Computed values

With DFT-HSE06, we obtain for the (101) surface of alpha-cristobalite GeO2 in P41212 (4.1 Å film) a calculated bandgap of 5.52 eV. Experimentally, bulk GeO2 (rutile, P42/mnm) has a band gap of 4.68 eV (10 K, optical absorption).
Calculations on a (110)-oriented surface of YAlC in Cmcm (16.2-Å-thick slab) with vdW-DF-cx yield a DOS within ~0.2 eV of EF of 0.408 states/eV per atom.
With DFT-HSE06, we obtain for a (100)-oriented surface of CaAl2Te4 in I422 (4.0-Å-thick slab) a surface formation energy of 0.15 J/m2.
Calculations on Ag2SiSe3 in Cmc21 with DFT-PBEsol yield an average volume per atom of 23.9 Å³/atom.
Calculations on a (100)-oriented surface of CaCo2P2 in I4/mmm (3.8-Å-thick slab) with DFT-PBEsol yield a surface formation energy of 1.63 J/m2.
Calculations on TaTi3Pt2Al6 in P3m1 with DFT-PBEsol yield an average volume per atom of 15.3 Å³/atom.
With DFT-HSE06, we obtain for LaYSbO2 in I4mm a DOS within ~0.4 eV of EF of 0.133 states/eV per atom.
With DFT-r2SCAN, we obtain for Ba3SrN2FBr in Pm (remark: doubtful) a harmonic mean of the directional hole effective masses of 4.030 mₑ.